HSE06 hybrid DFT run on AgSeCN [#160] finished: volume per atom = 26.4 Å³ per atom
HSE06 hybrid DFT run on Ca₂InPN₄ [#31] finished: volume per atom = 14.2 Å³ per atom
r2SCAN meta-GGA run on GaTi4N3 [P63/mmc] finished: volume per atom = 11.2 Å³ per atom
r²SCAN+U run on NaCrO(AsO₄) [#15] finished: volume per atom = 11.4 Å³ per atom
HSE06 hybrid DFT run on nitratine (NaNO3) [R-3c] finished: volume per atom = 12.7 Å³ per atom [experiment: volume 12.48 Å³/atom (293 K, diffraction)]
r2SCAN meta-GGA run on Ti3N2 [Immm] finished: volume per atom = 11.3 Å³ per atom
r²SCAN+rVV10 run on Nb₂W₃ [#139] finished: volume per atom = 16.5 Å³ per atom
r2SCAN meta-GGA run on GdRhTe [#216] finished: volume per atom = 23.4 Å³ per atom